Simulation summary

Calculations on CClN (space group Imm2) with rev-vdW-DF2 yield an atomic volume of 21.2 A^3/atom. Experiment gives CClN (Pmmn) a volume of 21.63 Å³/atom (diffraction). With r2SCAN, we obtain for Co2Ir3Al4 (space group Pmmm) (ferromagnetic alignment) (remark: doubtful) an atomic volume of 16.6 A^3/atom. Calculations on Au12In3Sb (space group Fmm2) with PBEsol yield an atomic volume of 18.2 A^3/atom. Calculations on PbSnZnSe3 (space group I4mm) (at a pressure of 2 GPa) with r2SCAN+rVV10 yield an atomic volume of 24.6 A^3/atom. With PBEsol, we obtain for β-PbO2 (space group P4_2/mnm) an atomic volume of 14.2 A^3/atom. Experiment gives it a volume of 13.88 Å³/atom (diffraction). With MACE-MPA-0 (machine-learned potential), we obtain for BaYLiSe3 (space group P2_1/m) an atomic volume of 28.4 A^3/atom. Calculations on Ag9Al5Zn (space group R3) with HSE06 yield an atomic volume of 18.3 A^3/atom. Calculations on NbS (space group P-6m2) ((0001) plane strained biaxially by +1.5%) with SG4 yield an atomic volume of 15.3 A^3/atom. Experiment gives unstrained NbS (P-6m2) a volume of 15.55 Å³/atom (diffraction). Calculations on Cd2OTe (space group I-42d) ((100) plane strained biaxially by +0.75%) with r2SCAN yield an atomic volume of 24.0 A^3/atom. With r2SCAN+D3(BJ), we obtain for ScIn2Se4 (space group R-3m) an atomic volume of 27.4 A^3/atom. Calculations on Fe2PtCoNi4 (space group P4/mmm) with r2SCAN yield an atomic volume of 11.6 A^3/atom. Calculations on PdPbI6 (space group R-3m) with PBEsol yield an atomic volume of 40.0 A^3/atom.